Simulation summary

## Li2PbGeS4 (I-42m)
DFT (PBEsol) results
average volume per atom: 20.2 A^3/atom

## NaLi7O4 (Cm)
HSEsol results
calculated Eg (direct): 5.889 eV

## SnGeO4 (Cmmm), biaxially strained by +1.5% in the (001) plane, cell otherwise fixed
DFT (PBEsol) results
mean distance to the closest neighbouring atom: 1.950 Å
shortest bond length from O to its first coordination sphere: 1.917 Å
longest O–neighbour distance in the first coordination sphere: 2.117 Å

## YGaAl6O12 (P1)
DFT (PBE) results
directionally averaged hole effective mass (harmonic mean): 4.303 m_e

## TiGeSi2O8 (Imm2)
MACE-MPA-0 (machine-learned potential) results
frequency of the lowest Γ-point optical mode (negative values denote imaginary frequencies): 170.7 cm^-1

## CrMoO6 (P4/mmm), at 7.5 gigapascals
DFT (PBEsol) results
a-axis length: 3.668 Å
lattice parameter c: 7.275 Å
ρ: 4.140 g/cm³
mean distance to the closest neighbouring atom: 1.807 Å

## L12 TaCo3 (Pm-3m)
DFT (PBE) results
elastic stiffness c44: 174.9 GPa
VRH Poisson's ratio: 0.270
polycrystalline longitudinal elastic wave velocity vl: 5.921 km s⁻¹
vt (polycrystal): 3.324 km s⁻¹
θD^el: 481.4 K

## TiTaFe6 (P63/mmc)
DFT (PBE) results
magnetization M: 1.34 μB/atom

## InGa4Sb5 (Imm2)
r2SCAN meta-GGA results
remark: doubtful: it includes the strain energy of another functional's geometry
formation energy from the elements: -0.22 eV/atom

## Fe9Ni3O16 (Pmm2)
PBE+U results
average volume per atom: 11.1 A^3/atom

## AlBN2 (P3m1)
HSE06@PBE results
calculated Eg (direct): 6.371 eV

## BiScO3 (bismuth scandium oxide) (Pm-3m)
r2SCAN meta-GGA results
average volume per atom: 13.3 A^3/atom
lab value: BiScO3 (C2): volume 13.73 Å³/atom (diffraction)

## MoPtSe2Te2, sheet, in the unit cell of ZrPtSe2Te2
r2SCAN meta-GGA results
mean distance to the closest neighbouring atom: 2.579 Å
thickness excluding van der Waals radii: 3.104 Å
mean distance between the molybdenum site and the 8 closest atoms: 2.870 Å

## InGaS2 (P-6m2), (0001)-plane biaxial strain: +2%
PBE+D3(BJ) results
strain perpendicular to the (0001) plane: -1.266 %

## Ti2VTa2C5 (R-3m)
PET-MAD-S 1.6 (machine-learned potential) results
frequency of the lowest Γ-point optical mode (negative values denote imaginary frequencies): 87.73 cm^-1

## PdRu3SiGe3 (Pm)
DFT (PBE) results
remark: doubtful: it includes the strain energy of another functional's geometry
formation energy from the elements: -0.34 eV/atom

## stannite Cu2CoSiS4
DFT (PBEsol) results
near-Fermi-level density of states (DOS, window half-width ≈ 0.4 eV): 0.409 states/eV per atom
largest on-site spin moment: 1.924 μ_B

## TiReS3Se, sheet
PBEsol+SOC results
calculated energy band gap: 0.00 eV

## Ge4Sn (I-4m2)
DFT-LDA results
θD^el: 320.1 K

## La2V2O9 (C2/m), at 2.5 gigapascals
SevenNet-l3i5 (machine-learned potential) results
average volume per atom: 13.4 A^3/atom

## Sn2GeSiO8 (Cmmm), +1.2% axial strain in the [001] direction
rigid-ion Morse (force field) results
average volume per atom: 10.4 A^3/atom

## Ge2BiSb3Te8, sheet, isotropic in-plane strain of +0.75%
r2SCAN meta-GGA results
remark: doubtful
valence band maximum below the vacuum level: 4.72 eV

## In3GaP4 (R3m), (0001)-plane biaxial strain: -2.4%
DFT (PBEsol) results
directionally averaged hole effective mass (harmonic mean): 0.152 m_e
E_strain: 13.11 meV atom⁻¹
mean in-plane stress σ∥ (positive = tensile): -3.710 GPa

## CdHg2S3 (P3m1)
SevenNet-0+D3(BJ) (machine-learned potential) results
remark: without LO-TO splitting
highest phonon wavenumber at q = 0 (without LO–TO splitting): 281 cm^-1